{"compound": "low-temperature orthorhombic La2NiO4", "method": "HSE06", "remark": "doubtful: it relaxed to a cell whose proportions differ from the given one's by over 8%", "highest spin magnetic moment among all atomic sites [μ_B]": 1.725, "experimental value": "ordered moment = 1.7 μB (for Ni, roughly, by neutron diffraction)"}
{"compound": "wolframite-type nickel molybdate", "method": "r2SCAN", "remark": "not the ground state", "highest spin magnetic moment among all atomic sites [μ_B]": 1.649, "experimental value": "NiMoO4 (C2/m): ordered moment = 1.62 μB (for Ni, 1.5 K, neutron powder diffraction)"}
{"compound": "NaCaLaF6", "space_group": "P3", "system": "point defect Hf(La), 1 in 6", "method": "r2SCAN", "highest spin magnetic moment among all atomic sites [μ_B]": 0.182}
{"compound": "Ac2CoSnO6", "space_group": "C2/m", "method": "LDA+U", "remark": "not the ground state", "highest spin magnetic moment among all atomic sites [μ_B]": 2.737}
{"compound": "Zn17BS18", "space_group": "R3m", "method": "r2SCAN+D3(BJ)", "remark": "doubtful: the moment doesn't fit the electron count, so bands are partly filled on this k-mesh", "highest spin magnetic moment among all atomic sites [μ_B]": 0.104}
{"compound": "BaSr2FeO5", "system": "film with its surfaces parallel to the (010) planes, about 12 Å thick (on the ordered crystal's own axes), with Se for the outermost O", "method": "HSE12", "highest spin magnetic moment among all atomic sites [μ_B]": 4.099}
{"compound": "Ca3CrN3", "space_group": "Cmcm", "system": "neutral point defect V(N) (site 2 of 2), 28-atom cell", "method": "HISS", "remark": "doubtful: differences from other cells or methods may come from unequal k-meshes, smearings or other settings", "highest spin magnetic moment among all atomic sites [μ_B]": 2.406}
{"compound": "NpO2F2 (neptunyl fluoride)", "space_group": "R-3m", "method": "r2SCAN+rVV10", "highest spin magnetic moment among all atomic sites [μ_B]": 1.108}
{"compound": "delafossite silver indium oxide", "system": "point defect Hg(In), 1 in 7", "method": "r2SCAN+D4", "highest spin magnetic moment among all atomic sites [μ_B]": 0.060}
{"compound": "PbMn2I6", "space_group": "C2/m", "system": "2D sheet, 1 layer", "method": "rVV10", "highest spin magnetic moment among all atomic sites [μ_B]": 4.534}
{"compound": "Sr4HgSn2", "space_group": "R-3m", "system": "point defect Bi(Sn), 1 in 8", "method": "r2SCAN+rVV10", "highest spin magnetic moment among all atomic sites [μ_B]": 0.045}
{"compound": "Li3UO4", "space_group": "I4/mmm", "method": "r2SCAN", "highest spin magnetic moment among all atomic sites [μ_B]": 1.088}
{"compound": "CoS2O6F2 (cobalt(II) fluorosulfate)", "space_group": "P-3", "method": "rMS-RPBEl", "highest spin magnetic moment among all atomic sites [μ_B]": 2.731}
{"compound": "CuCrS2 (copper chromium disulfide)", "space_group": "R3m", "method": "AM05", "highest spin magnetic moment among all atomic sites [μ_B]": 2.949, "experimental value": "ordered moment = 2.37 μB (for Cr, by neutron diffraction)"}
{"compound": "LiRuF6", "space_group": "P312", "method": "PBEsol", "highest spin magnetic moment among all atomic sites [μ_B]": 2.059}
{"compound": "ScVAs2O8", "space_group": "C2/m", "method": "r2SCAN", "highest spin magnetic moment among all atomic sites [μ_B]": 1.849}
{"compound": "LaNi2O4", "space_group": "C2/c", "method": "r2SCAN", "highest spin magnetic moment among all atomic sites [μ_B]": 0.491}
{"compound": "In2V2O7", "space_group": "C2/m", "method": "EV93", "highest spin magnetic moment among all atomic sites [μ_B]": 1.009}
{"compound": "Hg2MnTcF12", "space_group": "C2/m", "method": "r2SCAN+D3(BJ)", "highest spin magnetic moment among all atomic sites [μ_B]": 2.783}
{"compound": "KSnF3 (potassium trifluorostannate(II))", "space_group": "R-3", "system": "point defect O(F), 16.7% O", "method": "HSE06", "remark": "doubtful", "highest spin magnetic moment among all atomic sites [μ_B]": 0.170}
{"compound": "CaMnF6", "space_group": "P312", "method": "vdW-DF", "highest spin magnetic moment among all atomic sites [μ_B]": 2.657}
{"compound": "MnPd2O6", "space_group": "P-31m", "system": "2D sheet, 1 layer", "method": "LDA", "highest spin magnetic moment among all atomic sites [μ_B]": 2.661}
{"compound": "Ta3VN4", "space_group": "P-6m2", "system": "(11-20) surface, 7.2 Å film", "method": "r2SCAN", "remark": "doubtful", "highest spin magnetic moment among all atomic sites [μ_B]": 1.218}
{"compound": "NaFeGe2O6 pyroxene", "method": "PBEsol", "remark": "not the ground state", "highest spin magnetic moment among all atomic sites [μ_B]": 3.868, "experimental value": "ordered moment = 3.857 μB (for Fe, 1.5 K, neutron powder diffraction)"}
{"compound": "NiAgF2", "space_group": "R-3m", "system": "(11-20) surface, 5.8 Å film", "method": "AM05", "highest spin magnetic moment among all atomic sites [μ_B]": 1.615}
{"compound": "PbZnTe2", "system": "neutral point defect V(Zn) in a sheet, 36-atom cell", "method": "r2SCAN+rVV10", "highest spin magnetic moment among all atomic sites [μ_B]": 0.000}
{"compound": "LaY5Ir2O14", "space_group": "C2/m", "method": "HSE06", "highest spin magnetic moment among all atomic sites [μ_B]": 1.112}
{"compound": "Fr2NaFeCl6", "space_group": "Fm-3m", "system": "(110) surface, 14.6 Å film", "method": "PBEsol", "highest spin magnetic moment among all atomic sites [μ_B]": 3.888}
{"compound": "MgVO3", "space_group": "Cmcm", "method": "PBEsol", "highest spin magnetic moment among all atomic sites [μ_B]": 0.992}
{"compound": "Mn3ReO6", "space_group": "P21/c", "system": "(010) face, 5.2 Å film", "method": "HSEsol", "remark": "not the ground state; doubtful: the result may have an error that comes from the set-up or the analysis", "highest spin magnetic moment among all atomic sites [μ_B]": 4.169}
{"compound": "Cu2WO4", "space_group": "P-1", "system": "point defect Ca(Cu) (site 1 of 5), 1 in 8", "method": "PBEsol", "remark": "doubtful: the result may have an error that comes from the set-up or the analysis", "highest spin magnetic moment among all atomic sites [μ_B]": 0.175}
{"compound": "CuTa2O6", "space_group": "Imm2", "method": "vdW-DF2", "highest spin magnetic moment among all atomic sites [μ_B]": 0.570}